Calculated properties

With r²SCAN, we obtain for BeZn₄S₃Te₂ (R3m, no. 160) (remark: without LO-TO splitting) a highest zone-center phonon frequency of 509 cm-1. Calculations on Zn3S2Se (P63mc) with GGA-PBEsol (remark: without LO-TO splitting) yield a highest zone-center phonon frequency of 335 cm-1. With SevenNet-0 (machine-learned potential), we obtain for SrCaF₂Br₂ (P-1, no. 2) (remark: without LO-TO splitting) a highest zone-center phonon frequency of 381 cm-1. With PET-OMat-S (machine-learned potential), we obtain for Hf5ZrO3 (P31m) (remark: without LO-TO splitting) a highest zone-center phonon frequency of 375 cm-1. Calculations on SnF2Cl2 (P2/c) (at 4.5 GPa) with r2SCAN+D3(BJ) (remark: without LO-TO splitting) yield a highest zone-center phonon frequency of 504 cm-1. With r²SCAN, we obtain for V₄NbGe₄ (I4/m, no. 87) (remark: without LO-TO splitting) a highest zone-center phonon frequency of 288 cm-1. Calculations on V₃Zn₆Al₂Ga (C2/m, no. 12) ((001)-plane biaxial strain: -2.25%) with PET-OMat-S (machine-learned potential) (remark: without LO-TO splitting) yield a highest zone-center phonon frequency of 362 cm-1. With HISS, we obtain for Rh2PtCuAl4 (R-3m) (remark: without LO-TO splitting) a highest zone-center phonon frequency of 334 cm-1. With r²SCAN, we obtain for NbRh (P2/m) (at 6 GPa) (remark: without LO-TO splitting) a highest zone-center phonon frequency of 221 cm-1. Calculations on MgCd₃SeTe₃ (R3m, no. 160) (strained +1.2% in shear between [11-20] and [0001]) with HSE (remark: without LO-TO splitting) yield a highest zone-center phonon frequency of 257 cm-1. With HSE, we obtain for PdNiSn₄ (P4/mmm, no. 123) (at 2 GPa) (remark: without LO-TO splitting) a highest zone-center phonon frequency of 181 cm-1. With GGA-PBEsol, we obtain for Ti₂MoRu (Fm-3m, no. 225) (remark: without LO-TO splitting) a highest zone-center phonon frequency of 275 cm-1. Calculations on Sc₂N (P6₃mc, no. 186) (+3.6% biaxial strain in (11-20), no Poisson relaxation) with GGA-PBEsol (remark: without LO-TO splitting) yield a highest zone-center phonon frequency of 453 cm-1. With SevenNet-l3i5 (machine-learned potential), we obtain for Mg2CdZnSe4 (R3m) (remark: without LO-TO splitting) a highest zone-center phonon frequency of 297 cm-1. With r²SCAN, we obtain for TaP (I4₁md, no. 109) ((001)-plane biaxial strain: -0.8%) (remark: without LO-TO splitting) a highest zone-center phonon frequency of 413 cm-1. When unstrained TaP (I41md) is measured, the highest zone-centre phonon is 411 cm⁻¹ (single crystal, Raman at room temperature). Calculations on Cs₃RbTe₂ (P-4m2, no. 115) with r²SCAN (remark: without LO-TO splitting) yield a highest zone-center phonon frequency of 80 cm-1. Calculations on NaGaIn₂Cl₆ (R-3, no. 148) with HSE (remark: without LO-TO splitting) yield a highest zone-center phonon frequency of 291 cm-1. Calculations on CdHg₂ZnTeS₃ (Amm2, no. 38) (strained +6.75% in shear between [010] and [001]) with PET-MAD-S 1.6 (machine-learned potential) (remark: without LO-TO splitting) yield a highest zone-center phonon frequency of 287 cm-1. Calculations on CrB-type NbB (strained +4.5% in shear between [001] and [010]) with GGA-PBEsol (remark: without LO-TO splitting) yield a highest zone-center phonon frequency of 652 cm-1. Calculations on Nb₃Au₂ (I4/mmm, no. 139) (uniaxial strain ε = -1.5% along [100]) with GGA-PBEsol (remark: without LO-TO splitting) yield a highest zone-center phonon frequency of 248 cm-1. With r²SCAN, we obtain for Na₂SeO₄ (I-42m, no. 121) (lattice fixed to that of Na₂TeO₄) (remark: doubtful: two programs disagree under PBEsol; without LO-TO splitting) a highest zone-center phonon frequency of 851 cm-1. With PET-OMat-S (machine-learned potential), we obtain for EuAuGe (P-6m2, no. 187) (remark: doubtful: it relaxed to a cell whose proportions differ from the given one's by over 8%; without LO-TO splitting) a highest zone-center phonon frequency of 176 cm-1. With r²SCAN, we obtain for KAg2PO3S (Cm) (on the lattice of KNa2PO3S) (remark: without LO-TO splitting) a highest zone-center phonon frequency of 1046 cm-1. With GGA-PBEsol, we obtain for Cd₆TeS₄Se (Cm, no. 8) (remark: without LO-TO splitting) a highest zone-center phonon frequency of 286 cm-1.